First-principles data

r2SCAN+rVV10 shifted to the HSE06 gap predicts that monoclinic Ca2Br3Cl (#12) has a refractive index in the long-wavelength limit of 1.74, an electronic dielectric constant of 3.04, a n at 589 nm of 1.77, a zero-frequency electronic birefringence Δn(0) of 0.030, a double refraction for 589 nm light of 0.031 and a ν_d of 38.

r2SCAN+U+rVV10 shifted to the HSE06 gap gives tetragonal K3Mn2Br5Cl2 (#139) a refractive index in the long-wavelength limit of 1.76, an electronic dielectric constant of 3.11, a n at 589 nm of 1.80, a zero-frequency electronic birefringence Δn(0) of 0.020, a double refraction for 589 nm light of 0.024 and a ν_d of 29.

r2SCAN shifted to the HSE06 gap predicts that Ba2MoO3F4 (Cc) has a refractive index in the long-wavelength limit of 1.82, an electronic dielectric constant of 3.30, a n at 589 nm of 1.85, a zero-frequency electronic birefringence Δn(0) of 0.098, a double refraction for 589 nm light of 0.115 and a ν_d of 31.

Experimentally, (NH4)(N3) (Pmna) has a refractive index of 1.511 (powder, at 589 nm, least principal value, grain immersion in white light). r2SCAN+rVV10 shifted to the HSE06 gap predicts that orthorhombic (NH4)(N3) (#53) has a refractive index in the long-wavelength limit of 1.76, an electronic dielectric constant of 3.09, a n at 589 nm of 1.80, a zero-frequency electronic birefringence Δn(0) of 0.354, a double refraction for 589 nm light of 0.388 and a ν_d of 28.

r2SCAN+rVV10 shifted to the HSE06 gap predicts that triclinic C11H14N2O4 (#2) has a refractive index in the long-wavelength limit of 1.81, an electronic dielectric constant of 3.28, a n at 589 nm of 1.92, a zero-frequency electronic birefringence Δn(0) of 0.549, a double refraction for 589 nm light of 0.745 and a direct absorption onset at α = 1 μm⁻¹ of 2.80 eV.

r2SCAN shifted to the HSE06 gap gives orthorhombic Ca2VN3 (#64) a refractive index in the long-wavelength limit of 2.54, an electronic dielectric constant of 6.43, a n at 589 nm of 2.78, a zero-frequency electronic birefringence Δn(0) of 0.063, a double refraction for 589 nm light of 0.133 and a direct absorption onset at α = 1 μm⁻¹ of 2.41 eV.

r2SCAN shifted to the HSE06 gap gives monoclinic Li3NdTm2Se6 (#12) a refractive index in the long-wavelength limit of 2.47, an electronic dielectric constant of 6.09, a n at 589 nm of 2.64, a zero-frequency electronic birefringence Δn(0) of 0.113, a double refraction for 589 nm light of 0.155 and a direct absorption onset at α = 1 μm⁻¹ of 3.44 eV.

r2SCAN shifted to the HSE06 gap predicts that trigonal Li2TiN2 (#164) has a refractive index in the long-wavelength limit of 2.82, an electronic dielectric constant of 7.93, a n at 589 nm of 3.16, a zero-frequency electronic birefringence Δn(0) of 0.431, a double refraction for 589 nm light of 0.650 and a direct absorption onset at α = 1 μm⁻¹ of 2.60 eV.

r2SCAN+U shifted to the HSE06 gap predicts that monoclinic Mg2MnWO6 (#14) has a refractive index in the long-wavelength limit of 2.17, an electronic dielectric constant of 4.71, a n at 589 nm of 2.29, a zero-frequency electronic birefringence Δn(0) of 0.076, a double refraction for 589 nm light of 0.124 and a ν_d of 9.6.

r2SCAN+rVV10 shifted to the HSE06 gap gives cubic Rb2NaPBr6 (#225) a refractive index in the long-wavelength limit of 2.07, an electronic dielectric constant of 4.28, a n at 589 nm of 2.22, a ν_d of 8.1, a direct absorption onset at α = 1 μm⁻¹ of 3.06 eV and a calculated E_onset − E_g of 0.27 eV.

r2SCAN+rVV10 shifted to the HSE06 gap predicts that trigonal IrAsCl2 (#156) has a refractive index in the long-wavelength limit of 2.55, an electronic dielectric constant of 6.48, a n at 589 nm of 2.71, a zero-frequency electronic birefringence Δn(0) of 0.147, a double refraction for 589 nm light of 0.217 and a ν_d of 11.

r2SCAN shifted to the HSE06 gap predicts that orthorhombic MgZnGeO4 (#74) has a refractive index in the long-wavelength limit of 1.83, an electronic dielectric constant of 3.36, a n at 589 nm of 1.86, a zero-frequency electronic birefringence Δn(0) of 0.016, a double refraction for 589 nm light of 0.018 and a ν_d of 44.